First-principles data

Zn2TiSiN4 (I-4), temperature: 300 / Boltzmann equation in PET-MAD, on a structure that the potential relaxed and DFT didn't / coherence (tunnelling) conductivity normalised to total κ_L at 300 K (BTE, MLIP force constants): 0.0 % / τ_4ph⁻¹/τ_tot⁻¹ for heat-carrying phonons at T = 300 K (machine-learned potential, Boltzmann equation): 4 % / cutoff MFP giving half of the total lattice thermal conductivity at 300 K by the BTE with a machine-learned force field: 249.5 nm
Al4CO4 (No. 8) / r2SCAN meta-GGA / E_f: -2.47 eV per atom [measured: Al4CO4 (phase not stated): formation enthalpy = -557.8 kcal/mol, or -2.688 eV/atom (298 K, critically assessed value)]
cubic perovskite LiWO3 (No. 221) / r2SCAN meta-GGA / mean atomic volume: 11.5 Å^3/atom
Ti2AlB2 (No. 187) / PBEsol, fully quasi-harmonic / PBEsol orientation-averaged coefficient of linear thermal expansion α at 300 K in the full quasiharmonic approximation: 6.5 10⁻⁶/K
SnP3 (No. 166) / linear response in PBEsol / EPC constant λ: 0.42
CaMgPH (No. 129) / r2SCAN meta-GGA / mass per unit volume: 2.29 g/cm^3 / formation energy with respect to competing phases: 71 meV per atom / atomization energy per atom: 3.28 eV per atom
NaLiSO4 (No. 62) / r2SCAN, of the electrons alone, at long wavelengths / refractive index: 1.491 / birefringence magnitude: 0.043 [measured: NaLiSO4 (P31c): refractive index = 1.495 (powder, at 589 nm, along c, grain immersion in white light)]
RbSnI3 (No. 161) / r2SCAN+rVV10 / mass per unit volume: 4.31 g/cm^3 / formation energy with respect to competing phases: 39 meV per atom / atomization energy per atom: 2.72 eV per atom
SrPdS (No. 63) / r2SCAN meta-GGA / E_f: -1.41 eV per atom
ScCuCdP2 (No. 156) / r2SCAN+rVV10 / magnetic moment per atom: 0.00 μB/atom
BaCeNi2Si2 (No. 164) / DFT (PBE) / E_f: -0.54 eV per atom
LiGe2N3 (No. 36) / HSE06 hybrid DFT / calculated minimum direct energy gap: 4.43 eV / mass per unit volume: 4.88 g/cm^3 / formation energy with respect to competing phases: -128 meV per atom [measured: optical gap = 3.9 eV (at room temperature, by diffuse reflectance, on a powder)]
Sc2PdPt (P4/mmm) / r2SCAN meta-GGA / calculated band gap: 0.00 eV
alpha-BiBr (No. 12) / r2SCAN+D4 / mass per unit volume: 6.75 g/cm^3 / formation energy with respect to competing phases: 16 meV per atom
PbTm2Se4 (No. 62) / r2SCAN+rVV10 / mass per unit volume: 7.69 g/cm^3 / formation energy with respect to competing phases: 6 meV per atom [measured: density = 7.594 g/cm³ (orthorhombic, calculated from X-ray cell)]
RhReAs2Te2 (No. 4) / HSE06 hybrid DFT / calculated band gap: 0.83 eV
InGa2AsTe3 (Cm) / r2SCAN meta-GGA / E_f: -0.39 eV per atom
La3MgAlS7 (No. 173) / r2SCAN meta-GGA / reflectivity at 58.4 nm (TDDFT): 5.3 % / reflectivity at 30.4 nm (TDDFT): 0.58 % / absorption length at 58.4 nm (TDDFT): 13.0 nm / absorption length at 30.4 nm (TDDFT): 83.0 nm / attenuation length at λ = 30.4 nm normalized to its value at λ = 58.4 nm: 6.4
LiIn3Bi (No. 107) / r2SCAN+rVV10, from the optical spectrum / Drude plasma energy ħω_p: 6.71 eV
BiTh3O2N2 (No. 115) / r2SCAN meta-GGA / E_f: -2.60 eV per atom
B2S3 (No. 14) / r2SCAN+rVV10 with independent particles and HSE06's gap, at long wavelengths / long-wavelength birefringence in the independent-particle approximation: 0.612 / n(0) (IPA): 2.19
orthorhombic perovskite CdSnO3 / a calculation of effective masses (r2SCAN on HSE06's structure, without spin-orbit coupling) / m_h* along the lightest direction: 1.57 mₑ / maximum eigenvalue of the hole effective-mass tensor: 4.41 mₑ / energy separation to the next band at the valence band maximum: 0.21 eV / minimum energy separation to the next conduction band for states near the CBM: 3.64 eV / minimum splitting between the top two valence bands near the VBM: 0.00 eV / energy of the lowest opposite-spin conduction state above the conduction band minimum: 0.00 eV
Na2MnTeO6 (No. 146) / derived from harmonic phonons (r2SCAN+U, with PBE+U's Born charges) / harmonic volumetric heat capacity at 298 K (r2SCAN+U): 2.56 MJ/(m³·K)
Co2Be3 (No. 166) / r2SCAN meta-GGA / mass per unit volume: 5.58 g/cm^3 / atomization energy per atom: 4.32 eV per atom / electronic density of states at the Fermi level N(E_F): 0.469 per eV per atom
PbZrTe (No. 129) / r2SCAN meta-GGA / magnetic moment per atom: 0.00 μB/atom
CaMnPtGe2 (P4/nmm) / r2SCAN meta-GGA / maximum local moment m_max: 3.84 μB / spontaneous magnetization: 0.00 T / magnitude of the spin polarization at the Fermi level: 0.0 % / min(E_non-FM) − E_FM: -153 meV per magnetic atom
SrMgZn4P4 (No. 12) / HSE06 hybrid DFT / calculated minimum direct energy gap: 1.52 eV
CsWO2F3 (No. 74) / HSE06 hybrid DFT / calculated band gap: 5.78 eV
YCd2In (No. 123) / r2SCAN meta-GGA / mean atomic volume: 23.8 Å^3/atom
TlCa2SbTe4 (No. 65) / r2SCAN+rVV10 (remark: without LO-TO splitting) / ω_max(Γ): 195 cm^-1
CsSn2I4Cl (I4/mcm) / r2SCAN meta-GGA / electron effective mass in the lightest direction: 0.50 mₑ / effective electron mass m_n* in the direction of largest mass: 39.79 mₑ / conduction-band density of states effective mass: 1.51 mₑ / CB to CB+1 separation ΔE at the CBM k-point: 0.07 eV / minimum energy separation to the next conduction band for states near the CBM: 0.07 eV / m_h* along the lightest direction: 1.46 mₑ
Zn2SbBF4 (No. 19) / r2SCAN+rVV10 with independent particles and HSE06's gap / ε_∞ (IPA): 4.18 / Abbe value: 11.5 / polarization anisotropy of the absorption onset: 0.07 eV / optical absorption coefficient α at 589 nm: 0.00 per μm